Compound  Space group  System  Functional  IP [eV]  experiment
zinc-blende ZnS  F-43m  (110) surface, 7.7 Å film  DFT-PBE  6.09  ionisation energy 7.5 eV ((110) face, photoemission)